Simulation summary

8H-SiC in P63mc, -1% uniaxial strain along [1-100]
functional: GFN1-xTB (tight binding)
calculated band gap Eg: 2.08 eV
expt.: unstrained SiC (8-layer polytype, P63mc): band gap 2.8 eV (optical)

InGaSe2 in P-6m2
functional: GW (G0W0 from PBE)
calculated band gap Eg: 1.13 eV

cubic LaAlO₃, -3% uniaxial deformation along [110]
functional: GW (G0W0 from PBE)
calculated band gap Eg: 4.46 eV
expt.: unstrained LaAlO3 (perovskite): band gap 5.6 eV (d-state bandgap)

MgZnO2 in Pmma, -2% biaxial strain in the (100) plane
functional: HSE06@PBE
calculated band gap Eg: 3.49 eV
expt.: Mg0.5Zn0.5O (alloy): band gap 4.5 eV (film, metastable solid solution)

BAl₅N₆ in R32, No. 155
functional: PBE0
calculated band gap Eg: 5.62 eV

2H-GaAs
functional: GW (G0W0 from PBEsol)
calculated band gap Eg: 1.25 eV
expt.: GaAs (sphalerite, F-43m): band gap 1.42 eV (298 K)

Zr₂SeTe₃ in P3m1, No. 156, same cell size and shape as Mo₂SeTe₃
functional: LDA
calculated band gap Eg: 0.00 eV

NdY₂O₄Cl in P4/mmm, No. 123
functional: GGA-PBE
remark: doubtful: the gap is so narrow that the bands may be crossed or inverted
calculated band gap Eg: 0.03 eV

BaAl₂HfO₆ in I-42m, No. 121
functional: PBE0@PBE
calculated band gap Eg: 5.81 eV

anti-Ruddlesden-Popper Sr₄P₂O in I4/mmm, No. 139
functional: GGA-PBEsol
calculated band gap Eg: 1.15 eV

Y₃Sc₂InN₆ in Cm, No. 8
functional: RPBE
calculated band gap Eg: 0.70 eV

InGaAlN3 in Cm, Cm order with 57% unlike pairs
functional: HSE06@PBE
calculated band gap Eg: 2.41 eV